Computed values

crystal  symmetry  case  method  remark  result  experiment
Ti6GaSi  P-6m2  -  DFT (r2SCAN)  -  volume per atom 15.8 Å³ per atom  -
Bi$_{7}$Cu$_{16}$TaO$_{32}$  C2, monoclinic  -  HSEsol  -  volume per atom 11.1 Å³ per atom  -
1T-niobium ditelluride  -  -  vdW-DF3-opt2  -  volume per atom 26.3 Å³ per atom  NbTe2 (C2/m): volume 26.20 Å³/atom (diffraction)
strontium orthoplumbate  Pbam, orthorhombic  -  r²SCAN+rVV10  -  B$_{0}$ 108 GPa  -
Nb6InBi  Pm-3  (201) surface  DFT (r2SCAN)  -  vacuum work function 4.01 eV  -
MgZr2N  R-3m  dilute Y solute  DFT (r2SCAN)  -  E$_{sol}$(Y) -0.09 eV; yttrium solution energy E$_{sol}$ at saturation 0.32 eV; change in supercell volume due to one Y atom 4.5 Å³  -
V$_{5}$Ge$_{3}$  P6$_{3}$/mcm, hexagonal  -  r²SCAN+rVV10  -  crystal elongation from the Wulff construction 1; ECS flatness 1.21; average surface energy γ$_{avg}$ of the Wulff particle 2.194 J/m^2; formation energy of a 5 nm nanoparticle -0.161 eV atom⁻¹; Wadell sphericity of the Wulff polyhedron 0.97  -
MnNi$_{5}$  C2/m, monoclinic  -  DFT (r2SCAN)  -  density 8.76 g/cm³; formation energy ΔE$_{cp}$ relative to the most competing phases 45 meV/atom; cohesive energy (E$_{coh}$) 4.51 eV atom⁻¹; electronic DOS g(E$_{F}$) 0.79 per eV per atom  -
NaMgP  P4/nmm, tetragonal  -  r²SCAN+rVV10  -  density 2.06 g/cm³; formation energy ΔE$_{cp}$ relative to the most competing phases -102 meV/atom; cohesive energy (E$_{coh}$) 2.92 eV atom⁻¹  -
ScZr11  P6/mmm  -  DFT (r2SCAN)  -  volume per atom 23.4 Å³ per atom  -
Cs$_{3}$CaEu$_{4}$Mo$_{8}$O$_{32}$  P1, triclinic  -  DFT (r2SCAN)  the magnetic order is undecided  maximum local magnetic moment 6.13 μB; net magnetization 0.37 T; unsigned degree of spin polarisation at E$_{F}$ 100 %; energy of the lowest non-ferromagnetic order relative to the ferromagnetic state 0.0 meV per magnetic atom  -
Pt$_{3}$Ga  P4/mbm, tetragonal  -  DFT (r2SCAN)  -  enthalpy of formation -0.48 eV atom⁻¹  Pt3Ga (Pm-3m): formation enthalpy -165 kJ/mol (powder, direct synthesis calorimetry at 1373 K)